First-principles data

TASK gives Ag$_{2}$K$_{2}$Se$_{4}$Ti (C222) a hole mass (harmonic mean over directions) of 0.735 m_e and a median energy of the optical transitions of 5.842 eV.
r²SCAN+rVV10 gives Y2Pt5P2 (P4/mmm) (on the lattice of Y2Rh5P2) a density of states within about 0.2 eV of the Fermi level of 0.291 states/eV per atom.
r²SCAN predicts that C$_{4}$Ge$_{2}$Pb$_{3}$Sn$_{3}$ (Pmm2) ([100] axis strained uniaxially by -2%) has a volume of 21 Å³ per atom.
MEAM (force field) predicts that Al$_{3}$Co (P6$_{3}$/mmc) (ε = +2.25% along [0001], all other strain components zero) has an energy relative to the unstrained cell of 4.229 meV/atom and a uniaxial stress, positive in tension of 4.031 GPa.
QSGW predicts that sellaite (magnesium difluoride) (biaxially strained by +1% in the (110) plane) has a calculated smallest direct gap of 13.65 eV. Experiment gives unstrained MgF2 (P42/mnm) a band gap of 12.4 eV (reflectance).
PBEsol predicts that LiYbRhSb (F-43m) has a net moment of 0.1 μB per atom.
vdW-DF2 gives TiV$_{5}$ (P$\bar{3}$m1) a density of states within about 0.2 eV of the Fermi level of 1.772 states/eV per atom.
r²SCAN predicts that W4Ni3 (P6/mmm) has a bulk modulus of 297 GPa.